* CuK2Cl (#63): hybrid DFT (HSE06) E_form -0.86 eV/atom
* Ti4Zr4SiGe3 (#107): DFT (r2SCAN) density of states within about 0.4 eV of the Fermi energy 0.772 states/eV per atom, highest Γ-point phonon frequency of the simulation cell 345.6 cm^-1, mixing enthalpy with respect to P4/nmm ZrTiSi and P4/nmm ZrTiGe -0.167 meV/atom
* MoSrF6 (#149): rSCAN (remark: doubtful: it includes the strain energy of another functional's geometry) E_form -3.29 eV/atom
* Au4PtBa (#65), P = 4 GPa: SCAN+rVV10 V/N 20.1 Å^3/atom
* Mn2AlGe (I4mm), -1% uniaxial strain along [110]: DFT (r2SCAN) mean transverse strain ε_trans 0.229 %
* ZnCaBaCs2Se4 (#8): r2SCAN+D3(BJ) mean high-frequency relative permittivity 4.113, static refractive index n(0) averaged over directions 2.028
* orthorhombic potassium cyanide (#59): HSE06+BSE EB of the lowest-lying direct exciton 3.265 eV, EX (lowest bright state) 3.874 eV, BSE refractive index at 589 nm 1.554; vs measured: KCN (Fm-3m): refractive index = 1.41 (single crystal, at 589 nm, 298 K)
* Pb3Zn2Se5 (R3m), -1% biaxial strain in the (0001) plane: hybrid DFT (HSE06) theoretical band gap 1.26 eV
* PbCdCu2S2Se2 (#42), using the Cu2CdVS2Se2 cell parameters: hybrid DFT (HSE06) (remark: doubtful) theoretical band gap 0.34 eV
* rhombohedral nickel subsulfide: SCAN density of states within about 0.2 eV of the Fermi energy 0.393 states/eV per atom
* AlGaMn4 (#65), (001)-plane biaxial strain: -3.6%, cell clamped out of plane: hybrid DFT (HSE06) theoretical band gap 0.00 eV
* Fe3Mn (#223): DFT (r2SCAN) crystal density 7.397 g/cm³, mean NN distance 2.388 Å, a 4.640 Å, average distance from Mn to its 12 nearest neighbors 2.594 Å, average distance from Fe to its 12 nearest neighbors 2.672 Å
* Sn3SSe5 (#146), sheared by +2.4% between the [1-100] and [11-20] axes: AK13 theoretical band gap 1.36 eV; vs measured: unstrained Sn3SSe5 (alloy, P-3m1): optical gap = 1.41 eV (300 K, piezoreflectance)
* Al3InSc2N6 (#164): hybrid DFT (HSE06) theoretical band gap 2.40 eV
* TiTaGe2Si2 (#5), using the ZrTiGe2Si2 cell parameters: OFR2 density of states within about 0.2 eV of the Fermi energy 0.346 states/eV per atom
* CoMnCaP2 (#119): PET-OMat-S (machine-learned potential) K0 74 GPa
* CdAg2SiSe3Te (#8), (100) biaxial strain, ε = -3%: SOGGA theoretical min. direct gap 0.323 eV
* β-Cu3Ti, -3% strain applied along the [010] axis: hybrid DFT (HSE06) theoretical band gap 0.00 eV
* AuNb (#67): DFT (PBEsol) V/N 17.1 Å^3/atom
* PtPd3Sr4As4 (#5): DFT (r2SCAN) theoretical band gap 0.00 eV
* AgFr2AsCl6 (#225), (001) biaxial strain, ε = -1.2%: DFT (r2SCAN) (remark: without LO-TO splitting) highest Γ-point phonon frequency 264 cm^-1
* Al2PdPt3Y2 (#156): PET-OMAD-S (machine-learned potential) lowest optical phonon frequency at Γ (imaginary shown as negative) 67.08 cm^-1
* Mg3BeSeTeS2 (#8): DD-r2SCANH+SOC theoretical min. direct gap 4.111 eV
* HgB2C8N8 (#164), (0001)-plane biaxial strain: +3%, cell clamped out of plane: HSE06+D3 (remark: without LO-TO splitting) highest Γ-point phonon frequency 2407 cm^-1
* AlCrS3 (#36): optB88-vdW+U net spin moment 0.60 μ_B/atom
* Ga3Zn3Sb2AsS3 (#8): hybrid DFT (HSE06) (remark: doubtful: it includes the strain energy of another functional's geometry) mixing enthalpy with respect to R3m ZnGaAsS and R3m ZnGaSbS 2.813 meV/atom
* Al4AsSb3 (#160): DFT (r2SCAN) effective mass of electrons 0.14 m_e
* HfBaAs2 (#166): revTPSS V/N 26.1 Å^3/atom
* Co2MgB2 (#139): DFT (r2SCAN) bulk resistivity at room temperature 11.1 uOhm cm
* ZnIn2 (Cmmm), on the lattice of MgIn2: DFT (r2SCAN) density of states within about 0.2 eV of the Fermi energy 0.408 states/eV per atom, Drude plasma energy ħω_p averaged over directions 9.904 eV, direction-averaged ρλ 7.479 10⁻¹⁶ Ω m²
* TiTaN2 (#36): DFT (PBEsol) Debye temperature derived from elastic moduli 676.7 K
* ZrScN2 (#123), -1.5% strain applied along the [110] axis: optPBE-vdW density of states within about 0.2 eV of the Fermi energy 0.228 states/eV per atom, mean magnitude of the group velocity on the Fermi surface 8.511 10⁵ m/s, E_strain 3.965 meV/atom, longitudinal stress in uniaxial tension (+) or compression (−) -7.087 GPa